Computed values

Q: What does GGA-PBEsol give for La2O2Te in I4/mmm?
A: The enthalpy of formation is -3.05 eV per atom.

Task: estimate the PBE+D3 result for KNbO3 in Pm-3m.
Answer: mean atomic volume 12.8 Å³ per atom
As measured, KNbO3 (P4mm) has a volume of 12.98 Å³/atom (diffraction).

Task: estimate the vdW-DF3-opt2 result for LuCoC2 in Amm2.
Answer: enthalpy of formation -0.40 eV per atom

Task: estimate the HSE06+D3, Reuss's bound, as under hydrostatic pressure result for BaZnF4 in Cmc21.
Answer: bulk modulus K 59 GPa

Q: What does PBE+D3 give for KF in Fm-3m (remark: of the electrons alone, at long wavelengths)?
A: The refractive index n is 1.41 and the optical birefringence is 0.000.
In experiments on it, the refractive index is 1.361 (B1, at 578 nm).

Q: What does vdW-DF-cx give for strontiofluorite (SrF2)?
A: The zone-center transverse-optic mode frequency ωTO is 214 1/cm.
Measurements on it find a zone-centre TO phonon of 219 cm⁻¹ (infrared absorption maximum).

Task: estimate the r2SCANh result for zinc-blende BP.
Answer: highest Γ-point phonon frequency including LO-TO splitting 837 1/cm and Γ-point LO phonon wavenumber 837 1/cm
As measured, BP (F-43m) has a zone-centre LO phonon of 829 cm⁻¹ (zincblende).

Task: estimate the GGA-PBEsol result for GdRh2Si2 in I4/mmm.
Answer: μ_spin(Gd) 7.01 Bohr magnetons

Q: What does CAM-B3LYP give for defect stannite HgIn2Te4 (on the r2SCAN+rVV10 structure)?
A: The computed band gap is 3.42 eV.
In experiments on it, the band gap is 0.9 eV (defect stannite, single crystal, 300 K, direct, E perpendicular to c, electroreflectance).

Q: What does GGA-PBEsol give for sodalite-type Ca4Al6WO16 in I-43m?
A: The unit cell dimension a is 9.367 angstrom.
In experiments on it, a = 9.29 Å (diffraction).

Q: What does LAK give for TlCl in Pm-3m?
A: The zone-center transverse-optic mode frequency ωTO is 46.8 1/cm.
When it is measured, the zone-centre TO phonon is 7.5 meV (CsCl type, 4 K).

Task: estimate the LDA result for orthorhombic BaBr2 in Pnma.
Answer: unit cell dimension a 8.020 angstrom, b 4.809 angstrom and lattice parameter c 9.709 angstrom
In experiments on BaBr2 (Pnma), a = 8.276, b = 4.956, c = 9.919 Å (quoted from Brackett et al., on the paper's own axes).

Q: What does revTPSS give for ZrSiS in P4/nmm (remark: the same as without the splitting, since it is a metal in revTPSS)?
A: The highest Γ-point phonon frequency including LO-TO splitting is 355 1/cm.

Task: estimate the G0W0 from r2SCAN result for inverse spinel MgFe2O4 in Imma (on the r2SCAN+U structure).
Answer: computed smallest valence-to-conduction band separation at the same k-point 2.85 eV

Q: What does r2SCANh give for FeI2 in P-3m1 (remark: in its own antiferromagnetic order)?
A: The net magnetization is 0.00 μ_B/atom.

Task: estimate the GGA-PBE result for RbCaF3 in Pm-3m.
Answer: computed band gap 6.41 eV
Experiment gives RbCaF3 (Pm-3m) a band gap of 10.8 eV (perovskite, impurity luminescence excitation spectrum).

Task: estimate the GGA-PBE result for cubic spinel CdCr2O4.
Answer: highest Γ-point phonon frequency including LO-TO splitting 643 1/cm

Q: What does HSEsol give for scheelite-type BaMoO4 in I41/a?
A: The computed smallest valence-to-conduction band separation at the same k-point is 5.73 eV.
Measurements on BaMoO4 (I41/a) find an optical gap of 4.5 eV (scheelite, powder, ball-milled 5 h at 500 rpm, crystallite size 24 nm, UV-Vis absorption).

Task: estimate the PET-OMat, Reuss's bound at 300 K, on a structure that the potential relaxed and DFT didn't result for hcp Mg.
Answer: bulk modulus K 27 GPa
As measured, it has a bulk modulus of 35.3 GPa (300 K).

Q: What does B3LYP, Reuss's bound, as under hydrostatic pressure give for CuMnO2 in C2/m?
A: The bulk modulus K is 84 GPa.
In the lab, it shows a bulk modulus of 116 GPa (monoclinic distorted delafossite, powder, synchrotron XRD in diamond anvil cell).

Q: What does vdW-DF2 give for D8₈ Mn5Si3?
A: The mean atomic volume is 13.0 Å³ per atom.
In experiments on Mn5Si3 (P63/mcm), the volume is 12.44 Å³/atom (diffraction).

Q: What does HSEsol give for Cs2HgSn3Se8 in P212121?
A: The enthalpy of formation is -0.70 eV per atom.

Task: estimate the r2SCANh result for cubic VN.
Answer: Debye temperature (ΘD) 871 K
Experimentally, VN (Fm-3m) has a Debye temperature of 420 K (calorimetric).

Task: estimate the optB88-vdW result for TbInO3 in P63cm.
Answer: enthalpy of formation -2.81 eV per atom